Computed values

1. BrCa2Sb in P4/mmm: AM05 (remark: doubtful: the gap is so narrow that the bands may be crossed or inverted) calculated minimum direct energy gap 0.045 eV
2. GeSb2Se4 in R-3m, at 0.5 GPa: HISS+SOC calculated minimum direct energy gap 0.368 eV
3. Cu2S4SiSr in I-42m: HSE06 calculated minimum direct energy gap 2.555 eV, orientationally averaged effective hole mass (harmonic average) 0.690 m₀ [measured: Cu2S4SiSr (P31): smallest direct gap 3.4 eV (powder, diffuse reflectance)]
4. Ba3O8Sb2 in R-3m: LDA calculated minimum direct energy gap 2.859 eV
5. pyrochlore Ca2O7Ta2, at 2.5 GPa: r²SCAN calculated minimum direct energy gap 2.779 eV
6. Al2As3In in I-4m2: DD-r²SCANH calculated minimum direct energy gap 1.987 eV
7. brownmillerite-type In2O5Sr2, -1.6% uniaxial strain along [100]: DSH calculated minimum direct energy gap 3.654 eV
8. Al2AsP in P-4m2, at 1 GPa: HSE12s calculated minimum direct energy gap 2.092 eV